When the fragmentation of surface-bound Al(CH3CH(CH2)CH3)3Br into Al(CH3CH(CH2)CH3)2Br and CH3CH(CH2)CH3 adsorbates on the (111) face of Al3Sc with a mixed aluminum–scandium top layer is calculated with RPBE//rev-vdW-DF2, the forward activation barrier from the adsorbed reactant is 0.39 eV.
We ran HSE06 on r2SCAN geometries on an In atom (neighbours O at 2.09, 2.12, 2.17, 2.19, 2.35 and 2.46 Å; nearest metal Zn at 2.97 Å; 3.96 Å from the defect) at interstitial H (charge +1; as a hydroxyl; nearest metals Zn at 2.4 Å, Ga at 2.5 Å, Zn at 2.7 Å, Zn at 2.7 Å and Zn at 2.7 Å) in amorphous In-Ga-Zn oxide (In:Ga:Zn = 1:1:4) (remark: such values missed their lab check, which had only other elements; a learned potential made the glass; includes a lasting rearrangement of the glass) and found that its ¹¹⁵In nuclear quadrupole coupling constant (C_Q) is 294 MHz and its EFG asymmetry parameter η is 0.47.
When a 5-layer stack of WSe2 in AbA BaB CbC BcB CbC stacking (sites lettered from the bottom, anions in capitals) is calculated with optB86b-vdW (remark: not checked against measurements), the unit-cell parameter frozen at the single-layer value is 3.297 angstrom, the interlayer E_bind (per interface) is 25.28 meV Å⁻², the electrostatic potential difference (vacuum above minus vacuum below) is 50.7 mV and the out-of-plane 2D polarization (positive upward) is 0.449 pC/m.
When polar o-ZrO2 co-doped with cation-site Nb (6.25%) and anion-site N (3.12%) (zero external stress, random alloy modelled by one Zr30Nb2O62N2 SQS) is calculated with r2SCAN+rVV10, the theoretical density is 6.053 g/cm³ and the effective frequency of the polar phonons is 305 cm-1.
We ran rev-vdW-DF2 on Sn substituting for one Mo atom at a depth of 4.6 Å in Mo(100) (remark: this method missed its lab check on pure metals) and found that its substitutional defect formation energy with chemical potentials from solid α-Sn and solid Mo is 1.05 eV.
We ran r2SCAN on r2SCAN+rVV10 geometries on a free-standing (110) film of 8 cation layers cut from monoclinic (P21/c) ZrO2 (at -1.5% biaxial strain, bare) (remark: not checked against measurements) and found that its surface energy (mean of both faces, relative to the equally strained crystal) is 1.6 J/m^2, its formation energy from unstrained monoclinic (P21/c) bulk is 479.0 meV per cation, its energy of the bulk counterpart under the same strain above the strain-free bulk P21/c phase is 23.3 meV per cation and its magnitude of the vacuum potential step across the slab is 0.00 eV.
When the band of the antisymmetric Mo-Cl stretch of Cl bonded to Mo (mixed with the skeletal bend at Mo bonded to four Cl and two O; skeletal bend at Si bonded to four O; 2 modes per cell) at the reacting site before the step O-H* + O-MoCl4* → (O)2MoCl3* + HCl (earlier: MoCl5 binds at O-H and loses Cl as HCl) on amorphous SiO2 slab bearing 4.1 OH per square nanometer of surface (slab model with a cell area of 1.5 nm²) is calculated with rev-vdW-DF2 (remark: such values missed their lab check in r2SCAN+rVV10; one small patch, and a learned potential made the glass; less sure, as it couples to atoms that were held), the harmonic band position averaged over modes with intensities as weights is 328 cm-1.
When an O atom (bonded to 1 In and 3 Ga; 3.65 Å from the defect) at an O vacancy holding one H (charge +1; as H on metal; the missing O was bonded to 3 In and 1 Zn; nearest metals In at 2.1 Å, In at 2.1 Å, In at 2.5 Å, Zn at 2.7 Å and Ga at 3.1 Å) in InGaZnO4 (amorphous, quench rate = 3 K/ps) is calculated with LAK on r2SCAN geometries (remark: such values missed their lab check; a learned potential made the glass), the ¹⁷O quadrupole coupling constant (C_Q) is -2.54 MHz.
We ran ωB97M-V//ωB97X-D3(BJ) on the gas-phase ion-pair formation e⁻ + acnac → CH3C(O)CHC(CH3)N⁺ (rearranged) + CH3⁻ + e⁻ (parent molecule: the neutral radical of the 4-methylamino-3-penten-2-onato ligand) (remark: not checked against measurements) and found that its thermochemical reaction threshold ΔE(0 K) is 8.66 eV.
When vacancy-assisted diffusion of substitutional tin on rhodium sites in fcc rhodium (path: the lowest for long-range travel) is calculated with PBEsol (remark: this method missed its lab check), the migration volume (positive if pressure raises the barrier) is 2.8 Å³, the minimum ∂E_m/∂ε_biax over orientations, (111) plane, tensile strain positive is -93 meV/%, the dE_m/dε for in-plane biaxial strain, (111) plane (ε > 0 in tension, max. over orientations) is -61 meV/%, the (∂E_m/∂ε)_min over orientations, uniaxial stress along [100], tension positive is -143 meV/% and the upper limit over orientations of the slope of hopping barrier versus tensile strain, uniaxial loading along [100] is 57 meV/%.
When the loss of one O atom from adsorbed RuOF3 to the Ru(0001) surface, leaving RuF3* and O* is calculated with rev-vdW-DF2 (remark: this method missed its lab check), the forward activation barrier from the adsorbed reactant is 0.36 eV.
We ran ωB97M-V/SMD//B3LYP-D4 with 12 explicit outer waters on the substitution step from [WO3(OH)]⁻ to [WO3(H3SiO4)]⁻ in water (H4SiO4 consumed, H2O released) (ligand, in any protonation state: silicate) (remark: not checked against measurements, and ωB97M-V/SMD's mean absolute error on binding constants is 1.8 log units) and found that its decimal logarithm of the equilibrium constant K at 25 °C is 2.2 and its ΔG° of reaction at 25 °C is -12.3 kJ mol⁻¹.
We ran r2SCAN molecular dynamics on the recoil ejection of H from the surface of Si(110), with one H on each top Si atom (kick along the outward normal to the H atom, which has 1 H-Si bond to the surface and is outermost, 1.25 nm² cell at 0 K, one trajectory after a recoil of 3.803 eV) and found that its surface-normal KE of H (t = 2.09 fs) is 2.84 eV, its surface-normal KE of H (t = 4.69 fs) is 1.46 eV, its surface-normal KE of H (t = 8.37 fs) is 0.65 eV and its surface-normal KE of H (t = 13.33 fs) is 0.33 eV.
When monoclinic (P21/c) Hf0.5Zr0.5O2 with uncompensated vacancies on 1.56% of the O sites (clamped to the polar phase's (111) plane at -2% biaxial strain, in its own lowest orientation, one quasi-random Hf16Zr16O63 cell) is calculated with r2SCAN+rVV10 (remark: not checked against measurements; the monoclinic phase is strongly distorted), the calculated E_gap (counting any defect levels) is 1.7 eV.
When an isolated slab with 12 metal-atom layers built from bulk ferroelectric Pca21 Hf0.5Zr0.5O2 in the (011) orientation (polar axis [001], Hf planes alternating with Zr planes, 1×2 cell, 1 × (O²⁻ adsorbed on the + face, O²⁻ removed from the − face) per 75 Å² cell) is calculated with r2SCAN+rVV10 (remark: not checked against measurements), the average bond length of 2-fold coordinated O at the negative polar surface is 2.02 angstrom, the mean atoms-in-molecules (AIM) charge per O atom bonded to 2 cations at the negative (P−) polar face is -1.28 e, the average bond length of 3-fold coordinated O at the negative polar surface is 2.12 angstrom and the mean atoms-in-molecules (AIM) charge per O atom bonded to 3 cations at the negative (P−) polar face is -1.32 e.
When the gas-phase ion-pair formation e⁻ + Mo(Me-amd) → Mo⁺ + Me-amd⁻ + e⁻ (Me-amd: N,N'-dimethylacetamidinato) is calculated with r2SCAN-D4//ωB97X-D3(BJ) (remark: not checked against measurements), the thermochemical reaction threshold ΔE(0 K) is 8.39 eV.
When an In atom (neighbours O at 2.04, 2.07, 2.09 and 2.14 Å; nearest metal Zn at 3.29 Å; 2.37 Å from the defect) at an O vacancy (charge +1; the missing O was bonded to 2 In, 1 Ga and 1 Zn; nearest metals In at 2.1 Å, Zn at 2.2 Å, In at 2.4 Å, Ga at 3.0 Å and Zn at 3.1 Å) in In-Ga-Zn oxide (amorphous, 1:3:2 metal atomic ratio) is calculated with HSE06 on r2SCAN geometries (remark: not checked against measurements; a learned potential made the glass; this method's Ga and In couplings were 30 to 70% too small in two measured radicals; the isotropic part lacks core polarization; this form is never the stable one in HSE06), the isotropic hyperfine parameter a for In-115 is 143 MHz, the ¹¹⁵In HFCC (smallest-magnitude principal component) is 136 MHz, the ¹¹⁵In hyperfine coupling tensor principal component (intermediate in magnitude) is 137 MHz and the principal value of A(¹¹⁵In) with the largest magnitude is 157 MHz.
When an O vacancy near the interface of an amorphous HfO2 layer on a WSe2 monolayer (2.0 Å into the a-HfO2 from interface 1) is calculated with HISS (remark: one site in one model; a metastable level in HSE06; the same calculation in HSE06 missed its lab check), the (+1/0) charge transition level above the VBM of monolayer WSe2 is 1.72 eV.
When a free-standing (110) film of 16 cation layers cut from polar orthorhombic (Pca21) HfO2 (polar axis c, bare) is calculated with r2SCAN+rVV10 (remark: not checked against measurements), the avg. bond length (cation layer no. 7 from the surface, top/bottom avg.) is 2.130 angstrom and the avg. bond length (cation layer no. 8 from the surface, top/bottom avg.) is 2.130 angstrom.
We ran HSE06 on a lanthanum dopant on a gallium site in beta-gallium oxide (uncharged, at the octahedral gallium position) and found that its smallest eigenvalue of the on-site force-constant matrix of La is 14.0 eV/Å², its middle eigenvalue of the on-site force-constant matrix of La is 18.4 eV/Å² and its maximum principal value of the onsite force-constant tensor Φ_ii of the lanthanum atom is 23.9 eV/Å².
We ran HSE06 on an As vacancy near the interface of Al2O3 on cation-terminated In0.5Ga0.5As(001) (in In0.5Ga0.5As, 7.9 Å from Al2O3/In0.5Ga0.5As interface 2, lower cation-terminated In0.5Ga0.5As(001) face, site coordinated by 2 Ga and 2 In) (remark: one site in one model; one charge is only metastable; this method missed its lab check; includes rebonding) and found that its configuration-coordinate difference ΔQ between the +1 and -1 charge states is 12.0 amu^½ Å.
When the aqueous reaction HCl + Zr(OH)3(NH2) → NH3 + ZrCl(OH)3 (undissociated molecules at 1 mol/L in pure water, no explicit solvent) is calculated with ωB97M-V/C-PCM//B3LYP-D4 (remark: checked against only a few measurements), the ΔG of reaction (25 °C) is -119.5 kJ mol⁻¹.
We ran HSE06 on r2SCAN geometries on an O atom (bonded to 2 In and 2 Ga; 3.34 Å from the defect) at an O vacancy (charge +2; the missing O was bonded to 1 In and 2 Ga; nearest metals Ga at 2.3 Å, Ga at 2.3 Å, Ga at 2.6 Å, Ga at 2.8 Å and In at 3.1 Å) in amorphous In-Ga oxide (In:Ga = 1:1) (remark: such values missed their lab check; a learned potential made the glass) and found that its ¹⁷O quadrupole coupling constant (C_Q) is -3.11 MHz.
When CH2CHCH2(ads) → CH2CHCH(ads) + H(ads) on Ni-terminated δ-Ni2Si(100) (axes b < a < c) is calculated with RPBE//rev-vdW-DF2, the forward activation barrier from the adsorbed reactant is 1.10 eV.
When the gas-phase dissociative electron attachment e⁻ + WEtF5 → WF5 + C2H5⁻ is calculated with r2SCAN-D4//ωB97X-D3(BJ) (remark: not checked against measurements), the thermochemical reaction threshold ΔE(0 K) is 2.50 eV.
When the reaction Ru(tmm)(CO)3 → C7H5O3Ru* + H* (by C-H scission; Ru(tmm)(CO)3 = tricarbonyl(trimethylenemethane)ruthenium) on amorphous RuO2 film on Ru(0001) bearing 3.8 OH/nm² (model of the native oxide on Ru) (1.57 nm² periodic slab model) is calculated with RPBE//r2SCAN+rVV10 (remark: r2SCAN+rVV10 missed its lab check on barriers; includes a change of the surface's moments; its electronic state is in doubt; one patch of a glass that a learned potential made; the adsorbed molecule has a nearly broken bond), the barrier height measured from the adsorbed state is 0.74 eV.
We ran LAK on r2SCAN geometries on an In atom (neighbours O at 2.06, 2.08, 2.14 and 2.26 Å; nearest metal Zn at 2.99 Å; 3.03 Å from the defect) with the most spin in its sphere at an O vacancy holding one H (charge 0; as H on metal; the missing O was bonded to 1 In and 2 Zn; nearest metals Zn at 1.8 Å, Zn at 2.2 Å, Zn at 2.8 Å, In at 3.0 Å and Zn at 3.3 Å) in In-Ga-Zn oxide (amorphous, 1:1:2 metal atomic ratio) (remark: a learned potential made the glass; it may ionize in a larger cell; this form is never the stable one in HSE06) and found that its site-projected s spin magnetisation (PAW sphere) is 0.085 electrons, its p contribution to the atom's net spin in its projector augmented-wave (PAW) sphere is 0.067 electrons and its d-projected spin population within the atomic PAW sphere is 0.014 electrons.
We ran r2SCAN+rVV10 with HSE06 band edges on the lithium interstitial in rhombohedral germanium telluride (chemical potentials referenced to the elemental phases) (remark: a lower state may be missing; not checked against measurements) and found that its ΔH_f (E_F = E_VBM + E_g/2) is -0.46 eV and its favoured charge state with the Fermi energy at the middle of the band gap is 1 e.
When the reaction [Cl]* + Ru(EtCp)2 → EtCp* + [Cl]Ru(EtCp) (Ru(EtCp)2 = bis(ethylcyclopentadienyl)ruthenium) at a full inhibitor layer of dichlorodimethylsilane (bound by SiMe2Cl2 → SiC2H6Cl* + Cl*; 1.7 per nm²) on bare (100) face of TiN (1.78 nm² surface unit cell, gas-phase pressure of 10 Pa) is calculated with transition-state theory on optB88-vdW//r2SCAN+rVV10 (remark: not checked against measurements; no saddle was found; the products lie above the transition state; with estimated vibrations), the log10 of the site-normalized net reaction rate in s⁻¹ at 150 °C, with competing channels neglected is -31.7, the log10 of the site-normalized net reaction rate in s⁻¹ at 250 °C, with competing channels neglected is -25.1 and the log10 of the site-normalized net reaction rate in s⁻¹ at 350 °C, with competing channels neglected is -20.7.
We ran ωB97X-D3(BJ) on gaseous WOCl4(PMe3) (name: tetrachlorooxo(trimethylphosphine)tungsten) and found that its smallest ∠(Cl–W–O) is 92 degrees, its largest Cl–W–O bond angle is 166 degrees, its smallest ∠(Cl–W–P) is 77 degrees, its largest Cl–W–P bond angle is 167 degrees and its O–W–P angle is 89 degrees.
When B31 rhodium silicide (lattice parameters b < a < c) is calculated with r2SCAN, the cell length a is 5.545 angstrom, the b-axis lattice constant is 3.090 angstrom and the c is 6.379 angstrom. Measurements on it find a = 5.552, b = 3.064, c = 6.374 Å (single crystal, single-crystal X-ray diffraction, on the paper's own axes).
When the reaction N-H* + Ru(acac)3 → N-Ru(acac)2* + Hacac (Ru(acac)3 = tris(acetylacetonato)ruthenium) at a full inhibitor layer of acetic acid (bound by AcOH + NH2* → C2H3O2* + NH3; 4.3 per nm²), less one molecule per cell, on a-Si3N4 with 4.3 NH2/nm² and 4.3 NH/nm² (1.16 nm² periodic slab model) is calculated with rev-vdW-DF2//r2SCAN+rVV10 (remark: not checked against measurements; its edge-sharing tetrahedra may be unusually reactive; one patch of a glass that a learned potential made; the slab has a lower form), the reaction energy to the fully separated products, referenced to the separated reactants is 0.86 eV.